Simulation summary

At the DFT-r2SCAN level, indium bismuthide (InBi) [P4/nmm] (uniaxially strained by +2% along [110]) shows a total energy per atom referenced to zero strain of 1.301 meV atom⁻¹ and a uniaxial normal stress (compression negative) of 0.659 GPa.

Experiment gives TeO2 (alpha-TeO2 (paratellurite), P41212) a smallest direct gap of 3.79 eV (powder, diffuse reflectance spectroscopy). At the revM06 level, TeO2 [Fdd2] shows a calculated Eg (direct) of 7.106 eV.

According to PET-OMat-S (machine-learned potential), LiIrSe2 [P-3m1] (at 4 GPa) has an elastic stiffness coefficient c44 of 41.47 GPa, a Poisson's ratio νH in the Hill approximation of 0.278, a speed of sound (longitudinal, polycrystalline) of 4.133 km s⁻¹, a polycrystalline shear wave velocity of 2.290 km s⁻¹ and a Debye characteristic temperature from elastic data of 294.2 K.

According to DFT-r2SCAN, Al5InN2As4 [P3m1] has a ρ of 4.162 g/cc, a mean nearest-neighbour distance of 2.235 angstrom, a unit cell dimension a of 3.753 angstrom, a unit-cell edge length c of 18.89 angstrom and an average nearest-neighbor distance at the 4-coordinate N site of 2.169 angstrom.

At the DFT-r2SCAN level, MoCu3S4 [Imm2] shows a ΔEf of -0.41 eV atom⁻¹.

Measurements on unstrained Ta3B4 (Immm) find a volume of 10.30 Å³/atom (diffraction). At the DFT-r2SCAN level, Ta3B4 [Immm] (+0.75% uniaxial strain along [001]) shows an average volume per atom of 10.4 Å^3/atom.

According to DFT-r2SCAN, Au₆Fe₂Li [C2/m] has a net magnetization of 0.78 μ_B/atom.

According to DFT-HSE06, Ag₄BiSbSn₂ [F222] has a DOS within ~0.2 eV of EF of 0.387 states/eV per atom.

At the DFT-r2SCAN level, NSn₂Zn [P6₃/mmc] (in the Ti₂ZnN lattice) shows a mean nearest-neighbour distance of 2.326 angstrom and an average nearest-neighbor distance at the 3-coordinate Sn site of 2.241 angstrom.

According to DFT (LDA), BiCs₆SbSe₆ [R3m] has an electron band mass of 0.48 mₑ.

Experiment gives unstrained CuGaTe2 (I-42d) a band gap of 1.24 eV (at about 300 K). At the DFT-PBEsol level, chalcopyrite CuGaTe2 [I-42d] (+3% uniaxial strain along [100]) shows a calculated band gap of 0.28 eV.

At the DFT-r2SCAN level, 21H-silicon carbide (+3% (0001) biaxial strain) shows a total energy per atom referenced to zero strain of 33.70 meV atom⁻¹ and an average in-plane stress (tensile positive) of 16.39 GPa.

According to MGGAC, AlCr₂O₆Sc [R3] has a net magnetization of 0.60 μ_B/atom.

At the rev-vdW-DF2 level, Fe₃MnNiPt [Pmm2] (at 7.5 GPa) (remark: doubtful) shows a calculated band gap of 0.00 eV.

At the AK13 level, K2BaIrO4 [I-4m2] (-2% biaxial strain in the (001) plane) shows a maximum site-projected spin moment of 1.742 μ_B.

In experiments on PrRbS2 (R-3m), a = 4.222, c = 22.87 Å (α-NaFeO2 type, X-ray diffraction). According to DFT-PBEsol, PrRbS₂ [R-3m] has a unit cell dimension a of 4.149 angstrom, a unit-cell edge length c of 22.67 angstrom, a ρ of 4.281 g/cc and a mean nearest-neighbour distance of 2.942 angstrom.

According to DFT (LDA), AsNO [I2₁2₁2₁] (in the PNO lattice) has a calculated band gap of 2.31 eV.

At the TASK level, silicon disulfide (SiS₂) [Fd-3m] (remark: doubtful: the gap is so narrow that the bands may be crossed or inverted) shows a calculated Eg (direct) of 0.098 eV.

Experiment gives BN (hexagonal, P63/mmc) a band gap of 6.4 eV (approximate). According to DFT-HSE06, boron nitride (BN) [Fmm2] has a calculated band gap of 4.75 eV.

Experimentally, BeSe (F-43m) has a band gap of 4.0 eV. At the DFT (LDA) level, NiAs-type beryllium selenide shows a calculated band gap of 0.49 eV.

At the DFT-PBEsol level, Re₃TaTi [Fmm2] (at 20 GPa) shows an average volume per atom of 14.3 Å^3/atom.

According to PET-OMat-S (machine-learned potential), CrF₆Mn [R-3] has an average volume per atom of 13.0 Å^3/atom.

In experiments on unstrained GaS (P63/mmc), the volume is 21.57 Å³/atom (diffraction). According to DFT (LDA), GaS [R-3m] (+2.4% uniaxial strain along [11-20]) has an average volume per atom of 21.1 Å^3/atom.

At the PET-MAD-S 1.6 (machine-learned potential) level, Sr2LiAgP2 [Pmm2] shows a bulk modulus B0 of 51 GPa.